| crystal | symmetry | system | theory | remark | net magnetization [Bohr magnetons per atom] | expt. |
|---|---|---|---|---|---|---|
| BiCa2O6Os | No. 148 | -2% (0001) biaxial strain | optB88-vdW | - | 0.29 | - |
| CoPd3 | P4/nmm | on the lattice of CoNi3 | DFT (r2SCAN) | - | 0.59 | unstrained CoPd3 (alloy, Fm-3m): saturation moment per atom = 0.85 μB (magnetic induction) |
| Cr5Ir | No. 123 | under 4 GPa pressure | DFT (r2SCAN) | doubtful | 0.42 | - |
| Bi2Cr2Ra | No. 139 | +2% (110) biaxial strain | DFT (PBEsol) | - | 0.00 | - |
| CoNi | No. 51 | - | PBEsol+SOC | - | 1.18 | Co0.5Ni0.5 (alloy, Fm-3m): saturation moment per atom = 1.14 μB |
| B2 MnPd | - | -2% (111) biaxial strain | r2SCAN+SOC | not the ground state | 2.26 | - |
| nickel(II) molybdate | No. 63 | AFM ↑↑↓↓ | DFT (PBEsol) | - | 0.00 | - |
| Ta3Nb2Fe | Cmmm | spins ferromagnetic | r2SCAN+rVV10 | - | 0.08 | - |
| V2Ti2O7 | Fd-3m | on the lattice of Al2Ti2O7 | rSCAN | - | 0.36 | - |
| CdMnSSe | Pmm2 | spins ferromagnetic | SCAN+rVV10 | - | 1.25 | - |
| Fe6Ga2N | No. 123 | +2.4% (001) biaxial strain, out-of-plane dimension fixed | DFT (PBEsol) | - | 1.05 | - |
| S8TiVZr2 | No. 164 | under 4 GPa pressure | r2SCAN+D3(BJ)+SOC | - | 0.09 | - |